First-principles data

BaMgS$_{2}$ (barium magnesium sulfide) in R$\bar{3}$m was studied in r2SCAN+D3(BJ), where its orientationally averaged effective hole mass (harmonic average) equals 0.497 mₑ. InGa4P3As2 in R3m (+3% uniaxial strain along [0001]) was studied in GFN1-xTB (tight binding), where its volume per atom equals 23.8 Å³/atom. B33 ZrNi in Cmcm (external pressure of 15 GPa) was studied in PW91, where its volume per atom equals 15.4 Å³/atom. In experiments on ZrNi (Cmcm) at ambient pressure, the volume is 16.65 Å³/atom (diffraction). BaSb2O6 in P-31m (-1.2% biaxial strain in the (0001) plane) was studied in CHGNet 0.3.0 (machine-learned potential), where its ΔE vs. the undeformed cell equals 1.985 meV/atom and its ⟨σ$_{∥}$⟩ (tension positive) equals -1.807 GPa. Mg5ZnSe6 in Cmmm was studied in MACE-MPA-0 (machine-learned potential), where its Voigt–Reuss–Hill shear modulus equals 40.82 GPa, its Hill-averaged Young's modulus equals 100.7 GPa, its Hill-averaged Poisson ratio equals 0.234, its polycrystalline longitudinal elastic wave velocity v$_{l}$ equals 5.146 km s⁻¹, its v$_{t}$ (polycrystal) equals 3.033 km s⁻¹ and its Debye temperature Θ$_{D}$ from the average sound velocity equals 365.0 K. NaNbO3 in R3c was studied in GGA-PBE, where its volume per atom equals 12.4 Å³/atom. Experimentally, it has a volume of 11.93 Å³/atom (84 K, diffraction). face-centered cubic cobalt was studied in TPSS, where its magnetic moment equals 1.68 μB/atom. Measurements on Co (Fm-3m) find a saturation moment per atom of 1.7 μB (fcc, approximate value). C15 ZrZn$_{2}$ was studied in r²SCAN, where its formation enthalpy equals -0.33 eV atom⁻¹. Experiment gives ZrZn2 (Fd-3m) a formation enthalpy of -0.512 eV/atom (298 K). intermetallic LiAg$_{2}$ in P6/mmm was studied in r²SCAN (remark: without LO-TO splitting), where its highest Γ-point phonon frequency equals 226 cm⁻¹. wurtzite AlP in P63mc was studied in GGA-PBEsol, where its relative energy vs. the sphalerite-type polymorph equals 3.31 meV/atom. Within optB86b-vdW, intermetallic Zr$_{7}$Nb$_{2}$ in P$\bar{6}$m2 (remark: doubtful: it includes the strain energy of another functional's geometry) is found to have a formation enthalpy of 0.08 eV atom⁻¹. lithium niobate-type TiFeO$_{3}$ (+0.8% uniaxial strain parallel to [0001]) was studied in GGA-PBE, where its volume per atom equals 10.5 Å³/atom. Measurements on unstrained TiFeO3 (R-3) find a volume of 10.53 Å³/atom (diffraction). TiTaAl2 in P4/mmm was studied in PET-OMat-S (machine-learned potential), where its volume per atom equals 16.5 Å³/atom. La2AlAs3 in P-6m2 (at 1.5 GPa) was studied in GGA-PBEsol, where its dilatation ΔV/V equals -2.130 %. Within rVV10, a sheet of ScInNb$_{2}$S$_{4}$Se$_{4}$ (biaxial strain ε$_{∥}$ = +2%) (remark: doubtful) is found to have an ionization energy of 5.63 eV. gadolinium scandate in Pnma was studied in GGA-PBE, where its volume per atom equals 12.8 Å³/atom. Experimentally, GdScO3 (Pnma) has a volume of 12.47 Å³/atom (diffraction).